cubic Pd₂Si (Fm-3m)
functional: PET-OMat-S (machine-learned potential)
heat of formation: -0.64 eV per atom
expt.: Pd2Si (P-62m): formation enthalpy -240 kJ/mol, or -0.828 eV/atom (298 K)

Sc2SbS (R-3m)
functional: MS2
remark: doubtful: it includes the strain energy of another functional's geometry
heat of formation: -1.45 eV per atom

L12 FePt3 (Pm-3m)
functional: RPA@PBEsol
remark: not the ground state; doubtful: it includes the strain energy of another functional's geometry
heat of formation: -0.30 eV per atom
expt.: formation enthalpy -82.6 kJ/mol (give or take 0.024)

hexagonal BaAgSb (P6₃/mmc)
functional: HSE
heat of formation: -0.93 eV per atom

ZrCuSiP (P4/nmm)
functional: optB88-vdW
remark: doubtful: it includes the strain energy of another functional's geometry
heat of formation: -0.70 eV per atom

SrAuSi (P-6m2)
functional: SevenNet-l3i5 (machine-learned potential)
heat of formation: -0.63 eV per atom

HfZrTiN (Cm), 2 + 2 superlattice
functional: r²SCAN
heat of formation: -1.03 eV per atom

CrMoP2 (P-3m1), 3 + 3 superlattice
functional: HSE
heat of formation: -0.38 eV per atom

CrCo2Ru (I-4m2)
functional: LDA
remark: doubtful: it includes the strain energy of another functional's geometry
heat of formation: 0.04 eV per atom

tetragonal Zr₄FeCo (I422)
functional: HSE
remark: doubtful: it includes the strain energy of another functional's geometry
heat of formation: 0.12 eV per atom

tetragonal LaPt₂Ga₂ (P4/nmm)
functional: r²SCAN
heat of formation: -1.09 eV per atom

Hf2FeIr (Fm-3m)
functional: RPA@PBEsol
remark: doubtful: it includes the strain energy of another functional's geometry
heat of formation: -0.62 eV per atom

tetragonal TaNbPd (P4/mbm), (1+1) SL
functional: SevenNet-l3i5 (machine-learned potential)
heat of formation: -0.09 eV per atom

trigonal TaNbCrMoC₂ (P3m1), (1+1) SL
functional: PET-OMat-S (machine-learned potential)
heat of formation: -0.30 eV per atom

tetragonal ZrIn₃ (I4/mmm)
functional: TM
remark: doubtful: it includes the strain energy of another functional's geometry
heat of formation: -0.34 eV per atom

Zr2Al3 (Fdd2)
functional: LAK
remark: doubtful: it includes the strain energy of another functional's geometry
heat of formation: -0.59 eV per atom
expt.: formation enthalpy -270 kJ/mol (Knudsen effusion)

trigonal Ba₂AlGaSn₂H₂ (P3m1), (1+1) SL
functional: r²SCAN
heat of formation: -0.62 eV per atom

monoclinic U₂SbAsSe₂ (P2₁/m), (2+2) SL
functional: r²SCAN
heat of formation: -1.28 eV per atom

Sc2TaNbN4 (R3m), 1 + 1 superlattice
functional: vdW-DF3-opt1
remark: doubtful: it includes the strain energy of another functional's geometry
heat of formation: -1.87 eV per atom

tetragonal MoPdNi₂Ge₂ (P4mm)
functional: GGA-PBEsol
heat of formation: -0.29 eV per atom

tetragonal zircon BiVO₄
functional: HSE
heat of formation: -2.02 eV per atom

SnS2 (I-42d)
functional: MACE-MPA-0 (machine-learned potential)
heat of formation: -0.32 eV per atom
expt.: SnS2 (P-3m1): formation enthalpy -167.4 kJ/mol (298 K)

orthorhombic In₃Ga₃P₄As₂ (C222), (2+2) SL
functional: MS2
remark: doubtful: it includes the strain energy of another functional's geometry
heat of formation: -0.29 eV per atom

cubic Cr₆CuPt (Pm-3), (1+1) SL
functional: optB86b-vdW
remark: doubtful: it includes the strain energy of another functional's geometry
heat of formation: 0.10 eV per atom